We ran PBE+D3(BJ) on ZnInAlO4 (zinc indium aluminum oxide) (R3m) and found that its volume is 11.4 A^3/atom.
When ZrTi2N3 (I4/mmm) is calculated with GGA-PBEsol, the volume is 10.3 A^3/atom.
We ran CHGNet 0.3.0 (machine-learned potential) on Ba2FN (P-3m1) (+3% biaxial strain in the (0001) plane) and found that its volume is 25.1 A^3/atom.
When Ba2FeTaO6 (barium iron tantalum oxide) (P4/mmm) is calculated with GGA-PBE (remark: not the ground state), the volume is 13.9 A^3/atom.
We ran GGA-PBEsol on coesite (SiO2) (C2/c) and found that its volume is 11.7 A^3/atom. Experiment gives it a volume of 11.38 Å³/atom (diffraction).
We ran GGA-PBEsol on MnGa2S4 (I-4) and found that its volume is 21.2 A^3/atom. Measurements on MnGa2S4 (C2/c) find a volume of 20.77 Å³/atom (diffraction).
When Sc2InGaN4 (scandium indium gallium nitride) (C2) is calculated with DFT-LDA, the volume is 10.9 A^3/atom.
We ran vdW-DF on MoN (P63mc) and found that its volume is 12.3 A^3/atom.
We ran GGA-PBEsol on CsPbCl3 (Amm2) and found that its volume is 34.3 A^3/atom. As measured, CsPbCl3 (Pm-3m) has a volume of 35.22 Å³/atom (diffraction).
When YInGaN3 (yttrium indium gallium nitride) (C2/m) (at 6 GPa) is calculated with GGA-PBEsol, the volume is 11.9 A^3/atom.
We ran GGA-PBEsol on intermetallic PtAgAu2 (P2/m) and found that its volume is 16.3 A^3/atom.
When In2GaAlS6 (indium gallium aluminum sulfide) (P-6m2) (at 1 GPa) is calculated with GGA-PBEsol, the volume is 20.4 A^3/atom.